Calculated properties

With HISS+SOC, we obtain for TaRuIrRh [Pmmm] (on the lattice of TaRuIrCo) a calculated electronic band gap of 0.0 eV.
With PBEsol on HSE06 bands + spin-orbit coupling, we obtain for Mg2SSe [P-4m2] (+1.2% uniaxial strain along [001]) a directionally averaged electron mobility at room temperature of 240.8 cm² V⁻¹ s⁻¹, an electron mobility μe in the loading direction at room temperature of 248.8 cm² V⁻¹ s⁻¹, an electron mobility μe at room temperature averaged over directions normal to the stress axis of 236.9 cm² V⁻¹ s⁻¹, a directionally averaged hole mobility at room temperature of 14.31 cm² V⁻¹ s⁻¹, a longitudinal hole mobility μh (along the stress, T = 300 K) of 8.306 cm² V⁻¹ s⁻¹ and a 300 K mobility of holes averaged over directions perpendicular to the stress of 17.32 cm² V⁻¹ s⁻¹.
With optPBE-vdW, we obtain for BiSbAs2 [R3m] (+1% uniaxial strain along [1-100], other dimensions held) a density of electronic states g(E) within roughly 0.2 eV on either side of the Fermi level of 0.160 states/eV per atom, a strain energy Es of 0.662 meV atom⁻¹ and a uniaxial stress (+ tensile, − compressive) of 0.732 GPa.
With r2SCAN+rVV10, we obtain for Ba3In4O9 [R-3] an enthalpy of formation of -2.3 eV/atom.
Calculations on spinel Mg2GeO4 (-2% biaxial strain in the (001) plane) with rigid-ion Morse (force field) yield an average volume per atom of 10 Å³/atom. Experimentally, unstrained Mg2GeO4 (Fd-3m) has a volume of 10.01 Å³/atom (diffraction).
With HSE, we obtain for ZnTlInSnP4 [I-4] a calculated electronic band gap of 1.0 eV.
Calculations on Hf2TiSiC4 [P3m1] (at 4 GPa) with HSE yield an average volume per atom of 13 Å³/atom.
With r²SCAN, we obtain for CdMgSeTe [I212121] a static εr of 9.